Simulation summary

compound, space group, case, observed, functional, remark, result
Sc3Co2Pd, P4/mmm, -, -, DFT-HSE06, -, "near-Fermi-level density of states (DOS, window half-width ≈ 0.2 eV) 0.332 states/eV per atom; spin polarisation near the Fermi level 45.71 %; largest atomic spin magnetic moment 1.508 μB"
Sc2HfGe2, P4/mbm, "(100) surface, 10.7 Å film", -, DFT-r2SCAN, -, WF 3.59 eV
ordered In0.4Al0.6P0.2As0.8, P1, "As_i[0], supercell size: 30 atoms", -, DFT-PBEsol, -, largest displacement of a host atom 1.247 angstrom
Hf5TiN6, P2/m, "neutral Ti-on-Hf antisite (site 3 of 3), 24-atom cell, from the pure elements", -, PET-MAD-S 1.6 (machine-learned potential), -, formation energy -0.09 eV
ordered In0.25Ga0.75Se, Pmm2, "Ga_In[0], supercell size: 32 atoms", -, rVV10, -, mean radial displacement of the defect's first coordination shell (positive outward) -0.134 angstrom; largest displacement of a host atom 0.179 angstrom
KCdBiCl6, P312, "(11-20) surface, 10.4 Å film", -, HSE12s, -, calculated minimum direct energy gap 4.434 eV
ZrCrB, P4/nmm, "neutral Cr vacancy, 24-atom cell", -, HSE03, -, "near-Fermi-level density of states (DOS, window half-width ≈ 0.4 eV) 0.644 states/eV per atom"
ZnTa2O6, Imm2, "S substituting for O (site 2 of 3), 1 in 24", undoped ZnTa2O6 (Pbcn): band gap = 4.36 eV, DSH, -, calculated largest gap near EF 3.488 eV; calculated energy of the lowest unoccupied state relative to the highest occupied state 3.488 eV
Cr3FeNb2, R-3m, "Ta_Nb, site fraction 1/8", -, DFT-r2SCAN, -, unit-cell parameter a 4.806 angstrom; c lattice constant 12.35 angstrom; mean dopant–neighbour distance over the 16 closest atoms 2.893 angstrom; relative change in volume per atom -0.117 %
Ir5Sc4Ti, P4/mmm, "(110)-oriented surface, 4.4 Å thick film", -, DFT-PBEsol, -, calculated bandgap 0.00 eV
Co3Fe5Pd2, P4/mmm, "(101)-oriented surface, 5.4 Å thick film", -, DFT-r2SCAN, -, WF 4.19 eV
åkermanite-type Ba2CoGe2O7, -, "H_i[0], pure-element reservoirs, 24-atom supercell", -, DFT-r2SCAN, -, formation energy 1.68 eV
BaCu3S3, R-3, "S_Cu[0], supercell size: 28 atoms", -, optPBE-vdW, -, "near-Fermi-level density of states (DOS, window half-width ≈ 0.4 eV) 0.633 states/eV per atom"
UAs2, P4/nmm, "(100) surface, 5.9 Å film", -, DFT-PBEsol, -, "near-Fermi-level density of states (DOS, window half-width ≈ 0.2 eV) 1.822 states/eV per atom; spin polarisation near the Fermi level 85.00 %; largest atomic spin magnetic moment 1.783 μB"
As3Bi4, R-3m, "Pb_Bi (3-fold site), site fraction 1/16", -, r2SCAN+SOC, doubtful: it includes the strain energy of another functional's geometry, ΔE_sub -0.28 eV
Y4Ga2O, I4/mmm, "(100) surface, 4.5 Å film", -, DFT (LDA), doubtful: it includes the strain energy of another functional's geometry, surface energy γ 1.18 J m-2
Nb5S4, I4/m, "(101)-oriented surface, 9.3 Å thick film", -, DFT-r2SCAN, -, average distance from each atom to its closest neighbor 2.488 angstrom; film thickness (nucleus to nucleus) 8.065 angstrom; min. internuclear distance 2.375 angstrom
Cl2Cs2F4Rh, I4/mmm, -, -, PBEsol+DMFT, -, max. long-lived d moment (PM state) 0.827 μB; highest instantaneous on-site magnetic moment of the d electrons 1.358 μB
LiNbO3-type LiO3Ta, -, "Te_Ta, 25% Te-doped", -, DFT-r2SCAN, -, total magnetic moment per cell 1 μB; largest atomic spin magnetic moment 0.165 μB
CoFeO6Pt2, Cmmm, -, -, DFT-PBEsol, -, V/N 10.5 Å³/atom
Heusler Ag2InY, -, -, volume = 20.66 Å³/atom (diffraction), DFT-PBEsol, -, V/N 20.3 Å³/atom
AlZn7, P-6m2, "In_Zn (site 3 of 3), site fraction 1/21", -, DFT-r2SCAN, -, ΔE_sub 0.71 eV
F6NaPdTl2, I4/mmm, "(100)-oriented surface, 11.9 Å thick film", -, DFT-PBEsol, -, WF 5.32 eV
C3CrTaZr, Imm2, "Cl_C (site 3 of 3), site fraction 1/15", -, DFT-PBEsol, -, unit-cell parameter a 3.146 angstrom; lattice parameter b 4.521 angstrom; c lattice constant 9.388 angstrom; mean dopant–neighbour distance over the 6 closest atoms 2.500 angstrom; relative change in volume per atom 2.863 %